compound & symmetry & measured & method & atomic volume [Å3/atom] \\
\hline
hcp copper & P6$_{3}$/mmc, hexagonal & Cu (Fm-3m): volume = 11.58 Å³/atom (diffraction) & SCAN & 11.4 \\